Computed values

orthorhombic Hf2 Ir3 Mo1 Ti2 (F222) was studied in DFT-PBEsol, where its D(E) averaged from about 0.4 eV below to about 0.4 eV above E_F equals 0.541 states/eV per atom and its formation energy referenced to the I4/mmm phases of Ti4MoIr3 and Hf4MoIr3 equals 34.11 meV/atom.

Substitutional Al on the Sn site in monoclinic Bi2 Pd6 Sn1 (Cm) (1 in 4) was studied in optB88-vdW, where its D(E) averaged from about 0.4 eV below to about 0.4 eV above E_F equals 0.410 states/eV per atom.

Within DFT (LDA), neutral Al on the Zn site in hexagonal Al1 Mg6 Zn1 (P-6m2) (48-atom cell) is found to have a D(E) averaged from about 0.4 eV below to about 0.4 eV above E_F of 0.387 states/eV per atom.

Within DFT (LDA), monoclinic ordered PtSe1.5Te0.5 (Pm) is found to have a D(E) averaged from about 0.4 eV below to about 0.4 eV above E_F of 0.326 states/eV per atom.

Sr4Pt2Cd6Al7Ga (I-42m) was studied in DFT-r2SCAN (remark: doubtful), where its D(E) averaged from about 0.4 eV below to about 0.4 eV above E_F equals 0.403 states/eV per atom.

Mg2PdAu3Zn10 (Cm) was studied in HSE12s+SOC, where its D(E) averaged from about 0.4 eV below to about 0.4 eV above E_F equals 0.248 states/eV per atom.

Within SOGGA, Ca substituting for Ti in Ti3Pt (Pm-3n) (1 in 24) is found to have a D(E) averaged from about 0.4 eV below to about 0.4 eV above E_F of 1.296 states/eV per atom.

Within DFT-HSE06, a neutral P interstitial in Ba3Cu4P4 (P-3m1) (33-atom cell) is found to have a D(E) averaged from about 0.4 eV below to about 0.4 eV above E_F of 0.216 states/eV per atom.

Within DFT-PBEsol, trigonal Mo3 Se6 Ta1 Te2 (P3m1) is found to have a D(E) averaged from about 0.4 eV below to about 0.4 eV above E_F of 0.276 states/eV per atom and a maximum local spin moment of 0.000 μ_B.

Within DFT-PBEsol, substitutional W in Ni (3.7% W) is found to have a D(E) averaged from about 0.4 eV below to about 0.4 eV above E_F of 1.454 states/eV per atom, a spin polarization P close to the Fermi level of -48.19 %, a net magnetic moment of the simulation cell (spin only) of 11.82 μ_B and a maximum local spin moment of 0.615 μ_B.

Within DFT-r2SCAN, Sr3CoIrO6 (R-3c) (remark: doubtful: the run may have ended in a false, metastable or unconverged electronic or spin state) is found to have a D(E) averaged from about 0.4 eV below to about 0.4 eV above E_F of 0.383 states/eV per atom, a spin polarization P close to the Fermi level of -84.75 % and a maximum local spin moment of 2.708 μ_B. Experiment gives it an ordered moment of 3.6 μB (for Co, 4 K, neutron powder diffraction).

Substitutional S on the Se site (site 1 of 4) in triclinic ordered PtSe1.6Te0.4 (P-1) (1 in 16) was studied in BEEF-vdW, where its D(E) averaged from about 0.4 eV below to about 0.4 eV above E_F equals 0.215 states/eV per atom.

Within DFT-PBEsol, Sr3Au2Sn2 (C2/m) is found to have a D(E) averaged from about 0.4 eV below to about 0.4 eV above E_F of 0.501 states/eV per atom.

Within DFT-HSE06, tetragonal Ag1 Ba4 Zn1 (P4/mmm) is found to have a D(E) averaged from about 0.4 eV below to about 0.4 eV above E_F of 0.916 states/eV per atom.

Substitutional Si on the C site (site 1 of 2) in trigonal C2 N5 Nb4 Ta3 (P3m1) (25% Si) was studied in DFT-HSE06, where its D(E) averaged from about 0.4 eV below to about 0.4 eV above E_F equals 0.278 states/eV per atom.

Within DFT-r2SCAN, substitutional Ta on the Pu site in cubic Laves phase PuIr2 (1 in 8) is found to have a D(E) averaged from about 0.4 eV below to about 0.4 eV above E_F of 1.429 states/eV per atom, a spin polarization P close to the Fermi level of 53.65 %, a net magnetic moment of the simulation cell (spin only) of 33.47 μ_B and a maximum local spin moment of 4.979 μ_B.